Simulation summary

We ran PBE on B3N2P in Imm2 (remark: without LO-TO splitting) and found that its highest Γ-point phonon frequency is 984 cm-1.

When unstrained SnO2 (rutile, P42/mnm) is measured, the highest zone-centre phonon is 776 cm⁻¹ (B2g Raman). When rutile SnO2 in P42/mnm ((001)-plane biaxial strain: +3%, cell clamped out of plane) is calculated with rigid-ion Morse (force field) (remark: without LO-TO splitting), the highest Γ-point phonon frequency is 775 cm-1.

We ran MACE-MPA-0 (machine-learned potential) on AlNO4 in P21 (remark: without LO-TO splitting) and found that its highest Γ-point phonon frequency is 990 cm-1.

When hexagonal TaSi2 is calculated with PBEsol (remark: without LO-TO splitting), the highest Γ-point phonon frequency is 410 cm-1.

We ran MACE-MPA-0 (machine-learned potential) on PNbS4 in I-4 (remark: without LO-TO splitting) and found that its highest Γ-point phonon frequency is 315 cm-1.

We ran PET-OMAD-S (machine-learned potential) on HgCdSTe in P3m1 (+0.75% uniaxial strain along [11-20]) (remark: without LO-TO splitting) and found that its highest Γ-point phonon frequency is 237 cm-1.

We ran PBE on MgMnSe2 in P-3m1 (remark: not the ground state; without LO-TO splitting) and found that its highest Γ-point phonon frequency is 286 cm-1.

When orthorhombic BaI2 in Pnma (+3% biaxial strain in the (001) plane) is calculated with MACE-MPA-0 (machine-learned potential) (remark: without LO-TO splitting), the highest Γ-point phonon frequency is 102 cm-1.

In experiments on unstrained Sc2O3 (Ia-3), the highest zone-centre phonon is 669 cm⁻¹ (powder, Raman). We ran PBEsol on Sc2O3 in R-3c (under uniaxial strain of +2% in the [0001] direction) (remark: without LO-TO splitting) and found that its highest Γ-point phonon frequency is 634 cm-1.

When HgPdBa2O4 in P4/mmm is calculated with SevenNet-0 (machine-learned potential) (remark: without LO-TO splitting), the highest Γ-point phonon frequency is 576 cm-1.

When ZnHgSSe in R3m ((0001)-plane biaxial strain: +3%, cell clamped out of plane) is calculated with Stillinger-Weber (force field) (remark: without LO-TO splitting), the highest Γ-point phonon frequency is 398 cm-1.

We ran EAM (force field) on W2Ni in Fm-3m (remark: without LO-TO splitting) and found that its highest Γ-point phonon frequency is 250 cm-1.